{"compound": "ordered Hf0.5Zr0.5NbN2", "space_group": "Pmmm", "method": "MACE-MPA-0 (machine-learned potential)", "bulk modulus [GPa]": 272}
{"compound": "Mg2TiGeO6", "space_group": "R3", "method": "PBE", "elastic Debye temperature [K]": 680.5}
{"compound": "TiPb2S4Se2", "space_group": "P-3m1", "system": "cell parameters taken from TiSn2S4Se2", "method": "AM05", "calculated band gap [eV]": 0.0}
{"compound": "RbGeBrI2", "space_group": "Cm", "method": "PET-OMat-S (machine-learned potential)", "lowest optical phonon at the zone centre (negative if imaginary) [cm⁻¹]": 13.37}
{"compound": "ordered ZnSe0.5Te0.5", "space_group": "P3m1", "system": "uniaxial [0001] strain of +3%, laterally clamped", "method": "Stillinger-Weber (force field)", "energy relative to the unstrained cell [meV/atom]": 8.304, "uniaxial stress, positive in tension [GPa]": 3.413}
{"compound": "Hf3SnO8", "space_group": "Amm2", "system": "+0.75% uniaxial strain along [001]", "method": "PET-OMat-S (machine-learned potential)", "volume [Å³/atom]": 12}
{"compound": "Sr2RuNbO6", "space_group": "P4/mmm", "system": "at p = 3 GPa", "method": "r²SCAN", "remark": "doubtful", "net moment [μB/atom]": 0.1}
{"compound": "Mn3PtPdNi", "space_group": "Pmm2", "method": "PET-OMat-S (machine-learned potential)", "remark": "not the ground state", "volume [Å³/atom]": 14}
{"compound": "ordered PdGe0.25Si0.75", "space_group": "Pm", "system": "(010) plane strained biaxially by -3%, remaining dimensions unchanged", "method": "r²SCAN", "density of states within about 0.2 eV of the Fermi level [states/eV per atom]": 0.209, "energy relative to the unstrained cell [meV/atom]": 33.01, "mean in-plane stress, positive in tension [GPa]": -12.45}
{"compound": "NiPtF6", "space_group": "R-3", "system": "-1.5% isotropic strain within the (0001) plane", "method": "LDA", "volume [Å³/atom]": 11, "experimental value": "unstrained NiPtF6 (R-3): volume = 12.00 Å³/atom (diffraction)"}
{"compound": "chalcopyrite MgSiN2", "system": "uniaxially strained by +0.5% along [001]", "method": "revPBE", "remark": "doubtful: the differences between the cells may be largely numerical noise or rounding", "mean electron mass [m_e]": 0.42}
{"compound": "CaAl2ZrO6", "space_group": "R32", "method": "SevenNet-0 (machine-learned potential)", "remark": "without LO-TO splitting", "top optical phonon [cm-1]": 773}
{"compound": "YAuAs2", "space_group": "P4/nmm", "method": "PBE", "density [g/cm³]": 8.790, "mean distance to the nearest neighbour [Å]": 2.860, "lattice constant a [Å]": 4.042, "lattice constant c [Å]": 10.08, "mean distance from the Au site to its 8 nearest neighbours [Å]": 2.836}
{"compound": "LaBiIn2O6", "space_group": "P-3m1", "system": "-2.4% isotropic strain within the (0001) plane", "method": "PBEsol0", "calculated smallest direct gap [eV]": 4.235}
{"compound": "ThFe2", "space_group": "Fd-3m", "method": "PET-OMat-S (machine-learned potential)", "lowest optical phonon at the zone centre (negative if imaginary) [cm⁻¹]": 106.2}
{"compound": "Ag2InScF6", "space_group": "Fm-3m", "method": "PET-MAD-S 1.6 (machine-learned potential)", "remark": "without LO-TO splitting", "top optical phonon [cm-1]": 445}
{"compound": "Ru3Ga4", "space_group": "C2/m", "system": "+1% biaxial strain in the (100) plane, other dimensions held", "method": "revPBE", "calculated band gap [eV]": 0.0}
{"compound": "InB2N2Sb", "space_group": "P3m1", "system": "at p = 6 GPa", "method": "rev-vdW-DF2", "volume [Å³/atom]": 12}
{"compound": "Ba2SrSn3O9", "space_group": "P-3m1", "method": "rigid-ion Morse (force field)", "volume [Å³/atom]": 14}
{"compound": "TaWN2", "space_group": "P-6m2", "method": "PBEsol", "energy of formation [eV/atom]": -0.8}
{"compound": "ordered Cd0.5Hg0.5O", "space_group": "P3m1", "system": "cell parameters taken from MgHgO2", "method": "PBEsol", "mean distance to the nearest neighbour [Å]": 2.061, "mean distance from the Cd site to its 4 nearest neighbours [Å]": 2.077}
{"compound": "MnFe2Pd3", "space_group": "P4/mmm", "system": "under +1.5% shear between [001] and [100]", "method": "WC", "net moment [μB/atom]": 1.8}
{"compound": "cubic CaZrO3", "space_group": "Pm-3m", "method": "PBEsol", "volume [Å³/atom]": 14, "experimental value": "volume = 12.99 Å³/atom (diffraction)"}
{"compound": "BiSbSeTe2", "space_group": "C2/m", "system": "67% unlike-species pairs, C2/m ordering", "method": "PET-OMat-S+D3(BJ) (machine-learned potential)", "energy relative to the C2/m order with 56% unlike pairs [meV/atom]": 0.923}